DFT results

Al2PAs in R3m (+1.2% biaxial strain in the (0001) plane) was studied in GFN1-xTB (tight binding), where its volume equals 22 Å³/atom.
ordered W0.5Mo0.5N in P-6m2, No. 187 (-2.4% equibiaxial strain in (0001)) was studied in DFT-PBEsol, where its strain normal to the (0001) plane equals 1.795 %.
Within WC, an atomically thin sheet of TaWTe4 (+1.5% in-plane biaxial strain) is found to have a density of states within about 0.2 eV of the Fermi level of 0.660 states/eV per atom.
rock-salt CsBr in Fm-3m, No. 225 (-3% equibiaxial strain in (001)) was studied in DFT-HSE06, where its calculated band gap equals 5.5 eV. As measured, unstrained CsBr (Pm-3m) has a band gap of 7.3 eV.
Within DFT-PBEsol, Ti3GaN4 in Pm-3m, No. 221 is found to have a density of states within about 0.2 eV of the Fermi level of 0.434 states/eV per atom.
Within PET-MAD-S 1.6 (machine-learned potential), B3AlP2Sb2 in Amm2, No. 38 is found to have a volume of 17 Å³/atom.
Within revPBE, TiSiO4 in Cmmm, No. 65 is found to have a calculated band gap of 1.1 eV.
K2CaNI in P4/mmm, No. 123 was studied in DFT-PBE, where its volume equals 31 Å³/atom.
W3MoO12 in I4mm (+1.6% uniaxial strain along [001], other dimensions held) was studied in MS2 (remark: doubtful), where its hole mass (harmonic mean over directions) equals 1.640 m_e.
ordered Zr0.5Ti0.5Ge in R-3m, No. 166 (uniaxially strained by +1.6% along [0001]) was studied in DFT (LDA), where its volume equals 18 Å³/atom.
AgScO2 in P3m1, No. 156 was studied in HSE06+D3(BJ), where its calculated band gap equals 1.9 eV. In the lab, AgScO2 (R-3m) shows an optical gap of 3.8 eV (powder, diffuse reflectance).
Within DFT-PBE, a sheet of CdZnCl4 is found to have an ionization energy of 7.9 eV.
WGa2B2 in Imm2, No. 44 (-0.8% equibiaxial strain in (100)) was studied in DFT-PBE, where its volume equals 13 Å³/atom.
Within DFT-PBEsol, LuPtSn2 in P4/mmm, No. 123 is found to have a volume of 21 Å³/atom.
GeScGaS4 in R3m, No. 160 was studied in DFT (LDA), where its calculated band gap equals 0.0 eV.
rock-salt SiC was studied in DFT-PBEsol (remark: doubtful: it includes the strain energy of another functional's geometry), where its energy relative to the P63mc (form 1) structure equals 656.3 meV/atom.
ordered Ga0.5Al0.5N in P3m1, No. 156 (-1.6% equibiaxial strain in (0001)) was studied in PET-OMat-S (machine-learned potential), where its volume equals 11 Å³/atom.
Within DFT-PBEsol, Pb2SSe in R-3m (+4.5% biaxial strain in the (0001) plane, other dimensions held) is found to have a mean distance to the nearest neighbour of 3.073 Å, a shortest distance from Se to its first shell of neighbours of 3.130 Å and a longest distance from Se to its first shell of neighbours of 3.130 Å.
A sheet of NbS2Br2 was studied in rSCAN, where its electron affinity equals 4.1 eV.
Within DFT-PBEsol, ordered Ga0.5Al0.5As in R3m, No. 160 (-2.4% equibiaxial strain in (0001)) (remark: without LO-TO splitting) is found to have a top optical phonon of 380 cm-1.
Within DFT-PBE, Ba2TiSnO6 in P4mm, No. 99 ((001) in-plane biaxial strain of +2%, no out-of-plane cell relaxation) is found to have a mean in-plane stress, positive in tension of 6.094 GPa.
Within Stillinger-Weber (force field), ordered Hg0.5Zn0.5S in P3m1, No. 156 ((10-10) in-plane biaxial strain of +1%, no out-of-plane cell relaxation) is found to have a lowest optical phonon at the zone centre (negative if imaginary) of 66.83 cm⁻¹.
PtNi2GeSi2 in Pm was studied in DFT-PBEsol, where its density of states within about 0.4 eV of the Fermi level equals 0.287 states/eV per atom.
Within DFT-r2SCAN, NiGe in P63/mmc, No. 194 is found to have a density of states within about 0.2 eV of the Fermi level of 0.450 states/eV per atom and a mean Fermi velocity of 7.179 10⁵ m/s.